Computed values

ordered Nb0.8Ta0.2C in I4/m by PET-OMAD-S (machine-learned potential) -> volume 11.0 Å³ per atom
Rb4ZnCdGeSn in Cm, Cm order with 67% unlike pairs by r²SCAN -> volume 38.5 Å³ per atom
AsBi3Sb2Y6 in C2, +1.5% uniaxial strain along [100] by GGA-PBEsol -> volume 28.7 Å³ per atom
Br3CoK in P6_3/mmc, spins ferromagnetic by GGA-PBEsol -> volume 26.6 Å³ per atom
Ag3CuRu2 in Amm2, -0.75% biaxial strain in the (001) plane by r²SCAN -> volume 15.4 Å³ per atom
AlLiMg2Te4 in I-42m by optPBE-vdW -> volume 32.7 Å³ per atom
L21 AlCu2Ti, -1.2% biaxial strain in the (111) plane by GGA-PBEsol -> volume 13.1 Å³ per atom; vs measured: unstrained AlCu2Ti (Fm-3m): volume = 13.66 Å³/atom (diffraction)
Ag3AuTi4Zr4 in I4mm by SevenNet-l3i5 (machine-learned potential) -> volume 19.4 Å³ per atom